Q: What does hybrid DFT (HSE06) give for PtGeTe in P213, no. 198?
A: The calculated bandgap is 0.53 eV.

Q: What does GW (G₀W₀@r2SCAN) give for Ca3SnSe4 in R-3m, no. 166 (start: r²SCAN)?
A: The calculated bandgap is 2.50 eV.

Q: What does hybrid DFT (HSE06) give for Bi3Te2Se in P-3m1, no. 164?
A: The calculated bandgap is 0.00 eV.

Task: estimate the hybrid DFT (HSE06) result for Ag2CrF8 in P21/c, no. 14.
Answer: calculated bandgap 2.61 eV

Q: What does hybrid DFT (HSE06) give for RuIr8As23 in Pm, no. 6?
A: The calculated bandgap is 0.71 eV.

Task: estimate the hybrid DFT (HSE06) result for CuNbO3 in C2/m, no. 12.
Answer: calculated bandgap 2.37 eV
In the lab, it shows a band gap of 2.0 eV.

Task: estimate the hybrid DFT (HSE06) result for LaScS3 in Pnma, no. 62.
Answer: calculated bandgap 2.79 eV

Q: What does hybrid DFT (HSE06) give for NaTa3O8 in Ibam, no. 72?
A: The calculated bandgap is 4.27 eV.

Task: estimate the DFT (r2SCAN) result for Ti5Al2CN2 in R-3m, no. 166.
Answer: calculated bandgap 0.00 eV

Q: What does G0W0 with spin-orbit coupling give for ferroelectric lithium metaniobate in R3c, no. 161?
A: The calculated bandgap is 5.33 eV.
As measured, it has a band gap of 4.0 eV (approximate).

Task: estimate the hybrid DFT (HSE06) result for double perovskite strontium aluminum tantalate in Fm-3m, no. 225.
Answer: calculated bandgap 5.22 eV

Task: estimate the DFT (r2SCAN) result for Ca4CoO6 in R-3c, no. 167.
Answer: calculated bandgap 0.56 eV